First-principles data

r2SCAN meta-GGA predicts that monoclinic AlB3Sb3As [#6] has a volume of 19.5 Å³/atom.
HSE06 hybrid DFT gives LiCuInAlS4 [I-4] a volume of 20.5 Å³/atom.
optB86b-vdW gives monoclinic SbNO [#9] a volume of 19.4 Å³/atom.
r2SCAN+rVV10 predicts that rhombohedral Sr3Ca3GeS8 [#166] has a volume of 25.6 Å³/atom.
MACE-MPA-0 (machine-learned potential) gives TaMoCN [Imm2] a volume of 10.6 Å³/atom.
DFT (PBEsol) predicts that Zn2Sn2As3Sb [C2] (-2.4% biaxial strain in the (001) plane) has a volume of 25.7 Å³/atom.
r2SCAN meta-GGA predicts that orthorhombic magnesium metaborate (MgB2O4) [#66] has a volume of 8.2 Å³/atom.
r2SCAN meta-GGA predicts that cubic LiHfCu4 [#216] has a volume of 13.6 Å³/atom.
MACE-MPA-0 (machine-learned potential) gives tetragonal KNa4CuO2Se [#123] a volume of 21.9 Å³/atom.
PET-MAD-S 1.6 (machine-learned potential) gives monoclinic BaSrV2O7 [#5] a volume of 17.3 Å³/atom.
r2SCAN0 predicts that tetragonal AlBSb2 [#115] has a volume of 23.0 Å³/atom.
PET-MAD-S 1.6+D3(BJ) (machine-learned potential) gives tetragonal B5N4As [#82] a volume of 7.2 Å³/atom.
r2SCAN+D3(BJ) gives orthorhombic CClN [#59] (at 3 gigapascals) a volume of 16.2 Å³/atom. Experiment gives CClN (Pmmn) at ambient pressure a volume of 21.63 Å³/atom (diffraction).
r2SCAN+SOC predicts that tetragonal SrCuTeF [#129] (uniaxial strain ∥ [100]: -2.4%) has a volume of 20.5 Å³/atom.
r2SCAN meta-GGA gives rhombohedral Pt2NiAl3 [#160] (under biaxial strain of +1% in the (11-20) plane) a volume of 16.5 Å³/atom.
WC predicts that tetragonal SrRhIrGe2 [#119] has a volume of 18.8 Å³/atom.